{"compound": "Ti2ZnSn", "space_group": "Pmmm", "method": "DFT-PBE", "atomic volume [Å³/atom]": 17.6}
{"compound": "Sn2Si3Ge5", "space_group": "Cm", "system": "neutral Si vacancy (next to 4 Ge), 30-atom cell", "method": "DFT-PBE", "avg. 1NN radial relaxation around the defect (+ outward, − inward) [Å]": -0.273, "largest atomic shift in the host crystal [Å]": 0.502}
{"compound": "zincblende cadmium sulphide", "space_group": "F-43m", "method": "DFT-PBE", "E_f [eV/atom]": -0.64, "experimental value": "formation enthalpy -147.6 kJ/mol (powder, 298 K, oxide melt drop solution calorimetry)"}
{"compound": "Sn4S5TeSe2", "space_group": "Cm", "system": "bismuth replacing sulfur (site 4 of 4), sublattice concentration 1/10", "method": "DFT (LDA)", "average DOS within approximately ±0.4 eV of the Fermi level [states/eV per atom]": 0.225}
{"compound": "TiZr2N3", "space_group": "P-3m1", "method": "PBE+rVV10L", "average DOS within approximately ±0.4 eV of the Fermi level [states/eV per atom]": 0.348}
{"compound": "SnPbSTe", "space_group": "R3m", "system": "(11-20) face, 6.6 Å thick film", "method": "DFT-PBE", "mean nearest-neighbor separation [Å]": 2.743, "vertical distance between the film's topmost and bottommost nuclei [Å]": 4.614, "shortest interatomic distance [Å]": 2.554}
{"compound": "Al3GaMg2O8", "space_group": "R-3m", "system": "neutral vacant aluminum site, supercell of 28 atoms", "method": "BLYP", "cell spin magnetic moment [Bohr magnetons]": 3, "largest atomic spin magnetic moment [Bohr magnetons]": 0.539}
{"compound": "CrMoW2N4", "space_group": "P-3m1", "system": "neutral vacant tungsten site, supercell of 32 atoms", "method": "DFT-HSE06", "remark": "doubtful: the cells may be in different spin or electronic states, so their differences needn't come from the stated change", "cell spin magnetic moment [Bohr magnetons]": 11.83}
{"compound": "LaY", "space_group": "R3m", "system": "(11-20) surface, 5.5 Å film", "method": "rev-vdW-DF2", "average DOS within approximately ±0.2 eV of the Fermi level [states/eV per atom]": 2.023}
{"compound": "silicon disulfide (SiS2)", "space_group": "P42/nmc", "system": "sheet, thickness of 2 layers", "method": "PBE+D3(BJ)", "EA [eV]": 3.91}
{"compound": "SnZnCdO4", "space_group": "Pmma", "system": "neutral vacant zinc site, supercell of 28 atoms", "method": "DFT-PBEsol", "avg. 1NN radial relaxation around the defect (+ outward, − inward) [Å]": 0.081, "largest atomic shift in the host crystal [Å]": 0.127}
{"compound": "Mg3SeTe2", "space_group": "C2/m", "method": "DFT-PBEsol", "calculated band-gap energy [eV]": 0.45}
{"compound": "lithium hydride (LiH)", "space_group": "Fm-3m", "method": "PBEsol+D3(BJ)", "calculated minimum direct band gap [eV]": 2.664}
{"compound": "Ni3AlBe2", "space_group": "P-3m1", "method": "DFT-PBE", "Drude plasma frequency for light polarized along c [eV]": 6.684, "(ρλ)_avg over directions [10⁻¹⁶ Ω m²]": 6.858, "basal-plane ρλ [10⁻¹⁶ Ω m²]": 7.050, "bulk resistivity × MFP, c direction [10⁻¹⁶ Ω m²]": 6.504, "excess enthalpy over a mechanical mixture of Pm-3m BeNi and Pm-3m AlNi [meV atom⁻¹]": 57.36, "ν_VRH": 0.368}
{"compound": "YTaO4", "space_group": "P21/c", "system": "(010) surface, 7.4 Å film", "method": "RPBE", "EA [eV]": 3.68}
{"compound": "β-NaFeO2-type zinc germanium nitride", "system": "(100) face, 5.5 Å thick film", "method": "DFT-PBE", "EA [eV]": 4.23}
{"compound": "Co", "space_group": "Fm-3m", "system": "(111) surface, 12.2 Å film", "method": "DFT (LDA)", "WF [eV]": 5.36, "experimental value": "Co (fcc, Fm-3m): work function 5 eV"}
{"compound": "GeSSe", "space_group": "Cc", "method": "DFT-r2SCAN", "calculated largest energy gap near the Fermi level [eV]": 2.180, "calculated electronic gap between occupied and empty levels [eV]": 2.180}
{"compound": "aluminum oxide (Al2O3)", "space_group": "R3m", "system": "(11-20) face, 9.1 Å thick film", "method": "DFT-r2SCAN", "calculated band-gap energy [eV]": 4.10, "experimental value": "bulk Al2O3 (phase not stated): band gap 8.8 eV (approximate)"}
{"compound": "ordered W0.5Mo0.5O3", "space_group": "Pmn21", "system": "sheet, thickness of 2 layers", "method": "rev-vdW-DF2", "mean nearest-neighbor separation [Å]": 1.788, "vertical distance between the top and bottom atoms [Å]": 13.61, "mean spacing of neighbouring layers [Å]": 7.226}
{"compound": "Co3Ni2", "space_group": "C2/m", "system": "(001) surface, 7.7 Å film", "method": "DFT-r2SCAN", "remark": "doubtful: it includes the strain energy of another functional's geometry", "γ_surf [J m-2]": 2.79}
{"compound": "ZnCdSeTe", "space_group": "R3m", "system": "gallium replacing zinc, sublattice concentration 1/7", "method": "DFT-PBEsol", "ΔE_sub [eV]": 1.11}
{"compound": "Al2In3P2As3", "space_group": "R3m", "method": "DFT-PBEsol", "single-crystal elastic constant C13 [GPa]": 36.69, "single-crystal elastic constant C33 [GPa]": 125.7, "single-crystal elastic constant C44 [GPa]": 28.71, "ν_VRH": 0.286, "empirically predicted hardness H_V [GPa]": 5.000, "v_L (polycrystal) [km s⁻¹]": 4.913}
{"compound": "SnTiSe2Te2", "space_group": "Pm", "system": "neutral antisite tin on the titanium sublattice, supercell of 24 atoms", "method": "DFT (LDA)", "average DOS within approximately ±0.4 eV of the Fermi level [states/eV per atom]": 0.452}